Computed values

PET-MAD-S 1.6 (machine-learned potential) predicts that HgZnS2 (space group #156) has a compression modulus of 63 GPa.
Experiment gives ZrGeTe4 (Cmc21) a volume of 29.04 Å³/atom (150 K, diffraction). PBEsol gives ZrGeTe4 (space group #36) a mean atomic volume of 28.5 Å^3/atom.
mBJ predicts that ScTaO4 (space group I-4m2) has a calculated energy band gap of 4.10 eV.
HSEsol gives Sn substituting for Hf (site 1 of 3) in Hf3SSe5 (space group P3m1) (1 in 12) a calculated energy gap between occupied and unoccupied states of 0.184 eV.
PBE predicts that the (11-20) MgZnO2 surface (space group #166) (slab thickness = 6.1 Å) has a surface energy σ of 1.65 J m⁻².
PBEsol predicts that Ga(Sn) (site 1 of 2) in Sn3N4 (tin nitride) (space group #159) (sublattice concentration 1/12) (remark: doubtful) has a cell spin magnetic moment of 0.500 μB and a largest local magnetic moment (spin contribution) of 0.099 μB.
PBE+D3(BJ) gives the (11-20) surface of Cs2O (space group R-3m) (10.7 Å film) an ionisation energy of 2.12 eV.
PBE gives Cd2Mn3O8 (space group P63mc) an a-axis lattice constant of 5.906 Å and a cell parameter along the c axis of 10.36 Å.
RPBE gives Bi(Sn) (site 2 of 2) in MgZnSn2O6 (space group #146) (sublattice concentration 1/8) a calculated energy gap between occupied and unoccupied states of 0.000 eV.
PBE gives the (110) TiNbRu2 surface (space group #123) (slab thickness = 8.6 Å) an electron work function of 4.56 eV.
PBE gives Pb(As) (site 2 of 2) in TiAs (titanium arsenide) (space group #194) (sublattice concentration 1/16) an a-axis lattice constant of 3.675 Å, a cell parameter along the c axis of 12.15 Å, an average nearest-neighbor distance at the 6-coordinate dopant site of 2.828 Å and a per-atom volume change ΔV/V0 of 1.772 %.
MACE-MPA-0 (machine-learned potential) predicts that V(Sb)^{×} (site 1 of 2) in a sheet of GeSb2Te4 (GST124) (supercell size: 28 atoms, reference: pure elements) has a ΔEf of 0.73 eV.
PBEsol gives the (11-20) surface of MnFe2Co (space group P3m1) (6.1 Å film) (remark: doubtful) an electron work function of 4.53 eV.
PET-OMat-S (machine-learned potential) predicts that the (100) TiNbSi2 surface (space group #71) (slab thickness = 7.2 Å) has a surface energy σ of 1.78 J m⁻².
PET-OMAD-S+D3(BJ) (machine-learned potential) gives the (110) zinc-blende mercury selenide surface (slab thickness = 13.0 Å) a surface energy σ of 0.39 J m⁻².
spline MEAM (force field) predicts that a neutral Ta interstitial in Ta (space group Im-3m) (32-atom cell, from the pure elements) has a ΔEf of 8.35 eV.
PBE+D3(BJ) predicts that W2HfSnS8 (space group Pmm2) has a formation energy from the elements of -0.76 eV atom⁻¹.
PBE predicts that As(Al)^{×} in AlGa3As4 (space group #221) (supercell size: 32 atoms, reference: pure elements) has a ΔEf of 0.75 eV.
TPSS gives BVO4 (space group I-4) a calculated maximum gap around the Fermi energy of 3.151 eV and a calculated energy gap between occupied and unoccupied states of 3.151 eV.
PBEsol predicts that V(Pd)^{×} (site 1 of 3) in Y3Pd4 (space group #148) (supercell of 28 atoms, under palladium-rich conditions) has a ΔEf of 1.58 eV.
MACE-MPA-0 (machine-learned potential) gives Rb2TeBrCl5 (space group #107) a maximum phonon frequency at Γ (simulation cell) of 259.0 cm^-1.
r2SCAN+D3(BJ)-ATM gives the (10-10) surface of hexagonal ReB2 (space group P63/mmc) (10.1 Å film) an electron work function of 4.70 eV.
LDA (VWN) predicts that the (111) TiAg3 surface (space group #221) (slab thickness = 9.4 Å) has a net magnetic moment μ of 0.43 Bohr magnetons per atom.
r2SCAN predicts that Fe(Ni) in CaNiZnP2 (space group #119) (sublattice concentration 1/5) has a N(E) within ~0.4 eV of EF of 0.366 states/eV per atom, an electron spin polarization in an energy window around EF of 8.42 %, a cell spin magnetic moment of 2.155 μB and a largest local magnetic moment (spin contribution) of 2.228 μB.